DFT results

We ran r2SCAN+U on manganese gallium oxide (MnGa2O4) [Fd-3m] and found that its modulus of rigidity (G) is 70 GPa and its E-modulus is 185 GPa.
We ran DFT-r2SCAN on KGeO(PO4) [Pna21] and found that its modulus of rigidity (G) is 62 GPa and its E-modulus is 156 GPa.
We ran r2SCAN+U on LaTiAsO6 [P6322] and found that its modulus of rigidity (G) is 56 GPa and its E-modulus is 149 GPa.
As measured, Ga2O3 (C2/m) has a shear modulus of 79.9 GPa (single crystal, resonant ultrasound spectroscopy). As measured, Ga2O3 (R-3c) has a Young's modulus of 283.4 GPa (film, (0001) face, nanoindentation). When α-Ga2O3 [R-3c] is calculated with DFT-r2SCAN, the modulus of rigidity (G) is 104 GPa and the E-modulus is 271 GPa.
When NiW2Se4Cl2 [P-3m1] is calculated with r2SCAN+rVV10, the modulus of rigidity (G) is 29 GPa and the E-modulus is 73 GPa.
We ran DFT-r2SCAN on GaAl2BO6 [Pna21] and found that its modulus of rigidity (G) is 129 GPa and its E-modulus is 323 GPa.
We ran r2SCAN+rVV10 on palladium oxide (PdO2) [Pnnm] and found that its modulus of rigidity (G) is 93 GPa and its E-modulus is 243 GPa.
When Sc2SbN [P63/mmc] is calculated with DFT-r2SCAN, the modulus of rigidity (G) is 56 GPa and the E-modulus is 145 GPa.
When radium indium selenide (RaIn4Se7) [C2/c] is calculated with DFT-r2SCAN, the modulus of rigidity (G) is 9 GPa and the E-modulus is 24 GPa.
When CuBe4O4F [P-3m1] is calculated with r2SCAN+U, the modulus of rigidity (G) is 109 GPa and the E-modulus is 276 GPa.
When Cs3NiO3 [P-1] is calculated with r2SCAN+U, the modulus of rigidity (G) is 8 GPa and the E-modulus is 22 GPa.
We ran r2SCAN+rVV10 on CsLi3Mg3Bi2Se2 [I-4m2] and found that its modulus of rigidity (G) is 17 GPa and its E-modulus is 42 GPa.
When ErScZr2Ru4 intermetallic [P4mm] is calculated with DFT-r2SCAN, the modulus of rigidity (G) is 78 GPa and the E-modulus is 202 GPa.
We ran r2SCAN+rVV10 on Pb4MgSeS4 [I4/m] and found that its modulus of rigidity (G) is 27 GPa and its E-modulus is 68 GPa.
We ran r2SCAN+rVV10 on lithium indium antimonide (LiInSb4) [F222] and found that its modulus of rigidity (G) is 11 GPa and its E-modulus is 30 GPa.
When scandium selenide (Sc3Se4) [Pm-3m] is calculated with DFT-r2SCAN, the modulus of rigidity (G) is 52 GPa and the E-modulus is 128 GPa.
We ran DFT-r2SCAN on Sc2MgTiB4N2 [R3m] and found that its modulus of rigidity (G) is 154 GPa and its E-modulus is 366 GPa.
We ran r2SCAN+rVV10 on RuInGa2 intermetallic [Pmn21] and found that its modulus of rigidity (G) is 65 GPa and its E-modulus is 165 GPa.
We ran DFT-r2SCAN on TiNiZn2 intermetallic [Fm-3m] and found that its modulus of rigidity (G) is 48 GPa and its E-modulus is 129 GPa.
We ran DFT-r2SCAN on Cr4C3N [Fmm2] and found that its modulus of rigidity (G) is 285 GPa and its E-modulus is 681 GPa.
As measured, AlN (P63mc) has a shear modulus of 131 GPa and a Young's modulus of 320 GPa (295 K, ultrasonic pulse-echo overlap). We ran DFT-r2SCAN on aluminum nitride (AlN) and found that its modulus of rigidity (G) is 133 GPa and its E-modulus is 329 GPa.
We ran DFT-PBEsol on Ti3Cu intermetallic [Pm-3n] and found that its modulus of rigidity (G) is 59 GPa and its E-modulus is 155 GPa.
We ran r2SCAN+rVV10 on InSI [R3m] and found that its modulus of rigidity (G) is 14 GPa and its E-modulus is 35 GPa.
We ran DFT-r2SCAN on tantalum iron boride (TaFeB) [P-62m] and found that its modulus of rigidity (G) is 186 GPa and its E-modulus is 452 GPa.